Simulation summary

crystal	space group	case	functional	remark	result	observed
Ta3SiC4	P-43m, #215	-	DFT (PBEsol)	-	lowest optical phonon frequency at Γ (imaginary shown as negative) 119.6 cm^-1	-
TaTiS4	Cmmm, #65	-	revPBE	-	calculated E_gap 0.00 eV	-
CoNi3Si8	Pm-3m	+0.5% biaxial strain in the (001) plane	DFT (PBE)	doubtful	DOS near EF (about ±0.4 eV) 0.191 states/eV per atom	-
Sb2STe2	R3m, #160	-	PET-OMat-S+D3(BJ) (machine-learned potential)	-	heat of formation -0.17 eV per atom	-
LiPtSi	F-43m, #216	+1% biaxial strain in the (001) plane	AM05	-	DOS near EF (about ±0.2 eV) 0.438 states/eV per atom; Fermi-surface average of vF 8.331 10⁵ m/s; strain energy Es 0.863 meV/atom; mean in-plane stress σ∥ (positive = tensile) 0.927 GPa	-
α-quartz GeO2	P3221	-	r2SCAN meta-GGA	-	calculated Eg (direct) 3.903 eV	band gap 6.6 eV (hexagonal, quartz type)
ZrO2	Pca21	-1.2% uniaxial strain along [001]	DFT (PBEsol)	-	atomic volume 11.2 Å³/atom	unstrained ZrO2 (Pca21): volume 11.28 Å³/atom (diffraction)
ordered InSe0.5S0.5	P-3m1, #164	-	RPBE+D3	-	atomic volume 28.7 Å³/atom	-
B1 zinc monoxide	-	-1% uniaxial strain along [110]	SevenNet-l3i5+D3(BJ) (machine-learned potential)	-	strain energy Es 0.584 meV/atom; longitudinal stress in uniaxial tension (+) or compression (−) -1.894 GPa	-
CaZn2Sb2	P-3m1	at 2 GPa	r2SCAN meta-GGA	-	change in cell volume -3.672 %	-
Ti4C3	R3m	-	DFT (PBE)	-	atomic volume 11.7 Å³/atom	-
ZrMoS4	P-6m2	-	GFN1-xTB (tight binding)	doubtful: it relaxed to a cell whose proportions differ from the given one's by over 8%	elastic stiffness c33 76.10 GPa; elastic stiffness c44 7.13 GPa	-
IrRuLi4O6	C2, #5	+1.6% biaxial strain in the (010) plane	DFT (PBEsol)	-	maximum local spin moment 1.290 μ_B	-
Ge2Ga2Te5	P-3m1, #164	-	rev-vdW-DF2	-	atomic volume 27.2 Å³/atom	-
HfWSe2Te2	P-6m2, #187	+2% uniaxial strain along [11-20]	r2SCAN+rVV10	-	DOS near EF (about ±0.2 eV) 0.262 states/eV per atom	-
SiC (carborundum)	P-6m2, #187	-	r2SCAN+D3(BJ)	-	DOS near EF (about ±0.2 eV) 0.257 states/eV per atom; Fermi-surface average of vF 11.44 10⁵ m/s; energy difference ΔE with respect to the R3m phase 1456 meV/atom	-